Calculated properties

DFT (PBE) gives the (11-20) surface of TiMoCS (P-6m2) (6.4 Å film) an average DOS within approximately ±0.2 eV of the Fermi level of 0.612 states/eV per atom.

DFT (PBE) predicts that the (112̄0) face of trigonal GeSiCSn (P3m1) (t_film = 7.5 Å) has a γ_surf of 0.76 J/m².

DFT (PBEsol) gives the (112̄0) face of rhombohedral MgHgSeTe (R3m) (t_film = 6.7 Å) a theoretical band-gap energy of 1.38 eV.

DFT (PBE) gives a sheet of RuPd4AlI2 (I4/mmm) (2 layers) a theoretical band-gap energy of 0.00 eV.

Measurements on MgZnO2 (alloy, P63mc) find a band gap of 4.5 eV (film). DFT (PBE) gives monoclinic MgZnO₂ (Cm) a theoretical minimum direct band gap of 1.883 eV.

PBE+D3 gives calcite CaCO3 (R-3c) a me* of 1.84 m_e.

DFT (PBEsol) gives the (111) surface of NiSi2 (Fm-3m) (12.4 Å film) a mean distance to the closest neighbouring atom of 2.311 Å, an extent of the slab's atomic coordinates along the surface normal of 10.66 Å and a minimum atomic pair distance r_min of 2.292 Å.

DFT (PBEsol) gives a bismuth-for-tin substitution (Bi_Sn) in rhombohedral SnSi₅C₆ (R3) (sublattice concentration 1/4) (remark: doubtful: the moment doesn't fit the electron count, so bands are partly filled on this k-mesh) a net μ_spin per cell of 0.776 μB and a highest spin magnetic moment among all atomic sites of 0.084 μB.

SevenNet-l3i5 (machine-learned potential) gives monoclinic W₂Mo (C2/m) a formation energy from the elements of -0.03 eV atom⁻¹.

HSE06@PBE predicts that rhombohedral InAl₄P₂As₃ (R3m) has a theoretical max. energy gap near EF of 1.413 eV and a theoretical highest occupied to lowest unoccupied eigenvalue gap of 1.413 eV.

In experiments on undoped WS2 (P63/mmc), the band gap is 1.35 eV (indirect, bulk). MS2 predicts that a neutral O interstitial in 2H-WS2 (P63/mmc) (24-atom cell) has a theoretical max. energy gap near EF of 0.908 eV and a theoretical highest occupied to lowest unoccupied eigenvalue gap of 0.908 eV.

r2SCAN meta-GGA predicts that trigonal RuNi₂Si₆ (P3̄m1) has an average DOS within approximately ±0.4 eV of the Fermi level of 0.255 states/eV per atom.

DFT (PBE) gives the (10-10) surface of sudburyite (PdSb) (P63/mmc) (3.6 Å film) a γ_surf of 0.61 J/m².

HSE06@PBE gives a neutral Mg interstitial in Mg4HfN4 (P-43m) (36-atom cell) a theoretical max. energy gap near EF of 2.386 eV and a theoretical highest occupied to lowest unoccupied eigenvalue gap of 0.987 eV.

DFT-LDA gives a phosphorus-for-selenium substitution (P_Se) (next to 2 Ge and 1 Sn) in monoclinic SnGeSe₄ (P2/m) (sublattice concentration 1/16) (remark: doubtful: it relaxed to a cell whose proportions differ from the given one's by over 8%) a ΔE_sub of 1.26 eV.

DFT (PBEsol) predicts that neutral lithium in an interstitial position (Liᵢ) in rhombohedral NaBiSn₂O₆ (R3) (calculated in a cell of 30 atoms) has a maximum host-atom displacement of 1.039 Å.

DFT (PBE) predicts that Al2NP (Cm) (under -2.25% of biaxial strain in the (10-10) plane (on the ordered crystal's own axes)) has an a-axis lattice constant of 6.138 Å, a lattice constant b of 3.411 Å and a lattice constant c of 5.664 Å.

GFN1-xTB (tight binding) gives SnGe (F-43m) an average volume per atom of 28.3 Å³ per atom.

r2SCAN meta-GGA predicts that Ga substituting for Cu (8-fold site) in Cu2SeTe (Pmm2) (1 in 16) (remark: doubtful: it includes the strain energy of another functional's geometry) has a ΔE_sub of -0.84 eV.

DFT (PBEsol) gives a sheet of Sb2Te2Se an electron affinity of 4.15 eV.

r2SCAN meta-GGA gives an oxygen-for-nitrogen substitution (O_N) (site 1 of 4) in rhombohedral Y₂Sc₅N₇ (R3̄m) (doped with 4.76% oxygen) an a-axis lattice constant of 3.267 Å, a lattice constant c of 56.02 Å, an average distance from the impurity site to the 6 nearest atoms of 2.374 Å and a relative change in volume per atom of -0.299 %.

r2SCAN+D3(BJ) predicts that monoclinic Hf₃ZrSe₈ (P2/m) has an a-axis lattice constant of 6.193 Å, a lattice constant b of 3.759 Å and a lattice constant c of 13.00 Å.

r2SCAN meta-GGA predicts that the (101̄0) face of NiAs-type PtSn (t_film = 3.6 Å) has a mean distance to the closest neighbouring atom of 2.653 Å, an extent of the slab's atomic coordinates along the surface normal of 1.869 Å and a minimum atomic pair distance r_min of 2.653 Å.

DFT (PBEsol) gives a (100) surface slab of W₂MoSi₆ (t_film ≈ 12 Å, surface ∥ parent {112}_tet, Al replacing the outermost Si) a work function of 4.65 eV.

SCAN gives a neutral rhenium interstitial (Reᵢ) in hcp Re (calculated in a cell of 36 atoms) (remark: doubtful: the cell's symmetry or starting geometry may have kept it from a lower structure) an average DOS within approximately ±0.4 eV of the Fermi level of 0.696 states/eV per atom.

DFT (PBE) predicts that the (010) face of orthorhombic NbMo₅ (Cmmm) (t_film = 8.9 Å) has an average DOS within approximately ±0.2 eV of the Fermi level of 0.869 states/eV per atom.

r2SCAN meta-GGA gives trigonal Ga₃Al₃N₅P (P3m1) an average DOS within approximately ±0.4 eV of the Fermi level of 0.040 states/eV per atom.

Measurements on BP (F-43m) find a smallest direct gap of 4.25 eV (film, photo- and electroreflectance). DFT (PBE) predicts that the (110) face of zinc-blende BP (t_film = 8.0 Å) has a theoretical minimum direct band gap of 1.162 eV.

r2SCAN meta-GGA predicts that the (112̄0) face of rhombohedral Ba₂N (R3̄m) (t_film = 9.8 Å) has a mean distance to the closest neighbouring atom of 2.534 Å, an extent of the slab's atomic coordinates along the surface normal of 8.323 Å and a minimum atomic pair distance r_min of 2.455 Å.

PBE+D3(BJ) gives a tin-for-indium substitution (Sn_In) in cubic In₂Ge₂O₇ (Fd3̄m) (sublattice concentration 1/8) (remark: doubtful: it includes the strain energy of another functional's geometry) a ΔE_sub of 1.15 eV.

r2SCAN meta-GGA predicts that an atomically thin sheet of Sb₂Se₂Te (biaxial strain ε∥ = -1.5%) (remark: doubtful) has an electron affinity of 4.53 eV.

DFT-LDA predicts that the (110) face of orthorhombic Mn₂PtNi (Pmmm) (t_film = 4.2 Å) (remark: doubtful) has a γ_surf of 2.46 J/m².